Computed values

With r2SCAN+rVV10, we obtain for Cu4RhNb (F-43m, no. 216) (at 9 GPa) a V/N of 12.1 Å^3/atom.
With N12, we obtain for NiCrSe2 (P-31m, no. 162) (remark: not the ground state; without LO-TO splitting) a maximum zone-center phonon frequency (no LO-TO splitting) of 234 1/cm.
With PET-OMat-S (machine-learned potential), we obtain for ordered In0.75Al0.25Sb (P-4m2, no. 115) an E_f of -0.11 eV atom⁻¹.
With HSE06 hybrid DFT, we obtain for MnLaSbO6 (P312, no. 149) (-2% biaxial strain in the (10-10) plane) a cell parameter along the c axis of 5.111 Å, a mass per unit volume of 5.930 g/cm^3, a mean nearest-neighbour distance of 1.954 Å, a d_min(La–first shell) of 2.401 Å, a largest La–ligand distance in the first coordination shell of 2.446 Å and a strain perpendicular to the (10-10) plane of 1.692 %.
With DFT (PBEsol), we obtain for LaCaSi2 (Pmc21, no. 26) a bulk resistivity at room temperature of 94.9 μΩ-cm.
With DFT (PBEsol), we obtain for VMnInF6 (P312, no. 149) an E_f of -2.34 eV atom⁻¹.
As measured, WCl6 (R-3) has a volume of 25.50 Å³/atom (diffraction). Calculations on alpha-WCl6 with rev-vdW-DF2 yield a V/N of 24.9 Å^3/atom.
With AM05, we obtain for AlNi2Mg (P4/mmm, no. 123) (+2.25% uniaxial strain along [110], other dimensions held) a D(E) averaged from about 0.2 eV below to about 0.2 eV above EF of 0.543 states/eV per atom, a ⟨vF⟩ of 4.963 10⁵ m/s, an energy relative to the unstrained structure of 4.090 meV per atom and a longitudinal stress in uniaxial tension (+) or compression (−) of 4.812 GPa.
With r2SCAN meta-GGA, we obtain for GaZn2Rh4Ti (P4/mmm, no. 123) a mass per unit volume of 10.10 g/cm^3, a mean nearest-neighbour distance of 2.596 Å, a unit cell dimension a of 4.235 Å, a cell parameter along the c axis of 6.049 Å and an average nearest-neighbor distance at the 8-coordinate Ga site of 2.590 Å.
Calculations on NbZnF6 (P312, no. 149) with DFT (PBEsol) yield a K0 of 48 GPa.
Calculations on CaB2SiO6 (R-3, no. 148) (+2% biaxial strain in the (11-20) plane, other dimensions held) with DFT-LDA yield a theoretical minimum direct energy gap of 5.765 eV.
With AM05, we obtain for Zn2Si (Fm-3m, no. 225) a theoretical E_gap of 0.00 eV.
With r2SCAN+SOC, we obtain for ordered In0.5Al0.25Ga0.25S (I-42m, no. 121) an E_f of -0.88 eV atom⁻¹.
Calculations on K2Li2ThO4 (C2/m) (-2.25% biaxial strain in the (001) plane, other dimensions held) with DFT (PBEsol) yield a theoretical E_gap of 3.23 eV.
With DFT (PBEsol), we obtain for double perovskite TaLa2NaO6 (+3% uniaxial strain along [100], other dimensions held) an energy relative to the unstrained structure of 7.561 meV per atom and a longitudinal stress in uniaxial tension (+) or compression (−) of 5.806 GPa.
With CHGNet 0.3.0 (machine-learned potential), we obtain for Na2PbSnCl6 (R3) (-2% uniaxial strain along [0001]) a V/N of 28.7 Å^3/atom.
With CAM-B3LYP, we obtain for Cd3Zn3S2Te4 (P3m1) (+1.12% shear strain between [1-100] and [0001]) a theoretical E_gap of 3.38 eV.
Calculations on ordered Ga0.75Al0.25As (Amm2, no. 38) with HISS yield a highest Γ-point phonon frequency of the simulation cell of 381.1 1/cm.
With DFT (PBEsol), we obtain for Al3BP4 (R3m, no. 160) (on the lattice of Al3BAs4) a mean nearest-neighbour distance of 2.295 Å and a d_avg (P site to first-shell neighbours) of 2.370 Å.
Calculations on ordered Cd0.75Zn0.25Se0.75Te0.25 (P3m1, no. 156) with PET-MAD-S 1.6 (machine-learned potential) yield an isotropic shear modulus μ (Hill approximation) of 16.28 GPa, an E_VRH of 43.80 GPa, an elastic modulus C11 of 71.33 GPa, an elastic modulus C12 of 36.76 GPa, an elastic modulus C13 of 31.62 GPa and an elastic modulus C33 of 83.19 GPa.
Calculations on BaSiCl5F (I4mm, no. 107) with DFT (PBEsol) (remark: doubtful: the cell and its end members may not have kept one structure) yield a mixing energy relative to BaSiF6 and BaSiCl6 in the Fm-3m structure of -5.012 meV per atom.
With HSE06 hybrid DFT, we obtain for In2Al2PAs3 (R3m) a V/N of 24.9 Å^3/atom.
With HSE03, we obtain for CaYGaSi (Amm2) (remark: doubtful) a ⟨vF⟩ of 3.065 10⁵ m/s.
With CHGNet 0.3.0 (machine-learned potential), we obtain for Na2GeN2 (I4/mmm, no. 139) (+1.5% biaxial strain in the (100) plane) a V/N of 15.9 Å^3/atom.
Calculations on Co6Ti4ScLu (I4/mmm, no. 139) (at 7.5 GPa) with DFT (PBEsol) yield a D(E) averaged from about 0.4 eV below to about 0.4 eV above EF of 0.941 states/eV per atom, a degree of spin polarisation around EF of -0.17 % and a largest atomic spin magnetic moment of 0.106 μB.
Calculations on AgRbSe (P63/mmc, no. 194) (on the lattice of RbAgS) with evGW@r2SCAN yield a theoretical minimum direct energy gap of 1.105 eV.
With DFT (PBEsol), we obtain for CuMo2Ti3 (P4/mmm, no. 123) (remark: without LO-TO splitting) a maximum zone-center phonon frequency (no LO-TO splitting) of 288 1/cm.
With DFT (PBEsol), we obtain for ZnAgHf (P-6m2, no. 187) a phonon contribution to the basal-plane electrical resistivity at 300 K of 52.97 μΩ-cm, a c-axis electron-phonon resistivity at 300 K of 13.96 μΩ-cm, an electron-phonon coupling strength λ of 0.549 and an electronic mean free path at T = 300 K of 4.513 nm.
With DFT (PBEsol), we obtain for TaCu (Cmmm) (on the lattice of TaAl) a bulk resistivity at room temperature of 23.7 μΩ-cm.
Calculations on Au3Ti (I4/mmm, no. 139) with r2SCAN meta-GGA yield a D(E) averaged from about 0.2 eV below to about 0.2 eV above EF of 0.750 states/eV per atom, a ⟨vF⟩ of 3.686 10⁵ m/s, a directionally averaged bare plasma frequency of 4.333 eV, a Drude ħω_p (ab-plane component) of 4.588 eV, an intraband plasma energy for polarisation parallel to the c axis of 3.774 eV and a mean ρ0 × λ over crystal directions of 10.94 10⁻¹⁶ Ω m².
With HSE06 hybrid DFT, we obtain for AuAgZn8 (P2/m, no. 10) a V/N of 15.7 Å^3/atom.
Calculations on PtSi2 (Fm-3m, no. 225) (on the lattice of NiSi2) with vdW-DF2 yield a D(E) averaged from about 0.2 eV below to about 0.2 eV above EF of 0.260 states/eV per atom, a ⟨vF⟩ of 6.675 10⁵ m/s, a directionally averaged bare plasma frequency of 5.195 eV and a mean ρ0 × λ over crystal directions of 15.68 10⁻¹⁶ Ω m².